t-LaNbO₄, +0.75% biaxial strain in the (001) plane
functional: PBE
volume: 14.5 Å³ per atom
observed: unstrained LaNbO4 (C2/c): volume 13.95 Å³/atom (diffraction)

Ba₃In₂O₆ [I4/mmm, #139], -2.4% biaxial strain in the (100) plane
functional: PBE
volume: 17.5 Å³ per atom
observed: unstrained Ba3In2O6 (I4/mmm): volume 17.33 Å³/atom (diffraction)

HfZr₅N₆ [C2/m, #12]
functional: LDA
volume: 11.6 Å³ per atom

2H-Ag, +1% uniaxial strain along [0001]
functional: EAM (force field)
volume: 17.3 Å³ per atom
observed: unstrained Ag (P63/mmc): volume 17.81 Å³/atom (diffraction)

Pb2ScNbO6 [Pmm2]
functional: PBEsol
volume: 13.6 Å³ per atom

Ti₂Ta₂NbCo₅ [P4/mmm, #123], +3% biaxial strain in the (110) plane
functional: PET-OMAD-S (machine-learned potential)
volume: 13.4 Å³ per atom

YNbB₄ [Pmmm, #47]
functional: PBEsol
volume: 10.2 Å³ per atom

L12 TaCo3 [Pm-3m]
functional: r2SCAN
volume: 11.7 Å³ per atom
observed: volume 12.36 Å³/atom (diffraction)

Li₅TaO₅ [C2/m, #12], +0.75% uniaxial strain along [100]
functional: PBE
volume: 10.0 Å³ per atom

RuNiGe₄ [R-3m, #166]
functional: MACE-MPA-0 (machine-learned potential)
volume: 16.6 Å³ per atom

GaAlN2 [P3m1]
functional: PET-OMAD-S+D3(BJ) (machine-learned potential)
volume: 10.7 Å³ per atom

Eu2OSe [R-3m]
functional: PBE
volume: 21.6 Å³ per atom

ScBSF₄ [F-43m, #216]
functional: SevenNet-0 (machine-learned potential)
volume: 12.1 Å³ per atom

Sc₂Ga₂AlN₅ [C2/m, #12]
functional: MACE-MPA-0+D3(BJ) (machine-learned potential)
volume: 10.0 Å³ per atom

ZrTiO₄ [Cmmm, #65], -1.6% biaxial strain in the (100) plane
functional: PET-MAD-S 1.6 (machine-learned potential)
volume: 11.3 Å³ per atom

Cd₂ZnSe₃ [P3m1, #156], -0.75% biaxial strain in the (11-20) plane
functional: PET-OMAD-S (machine-learned potential)
volume: 26.0 Å³ per atom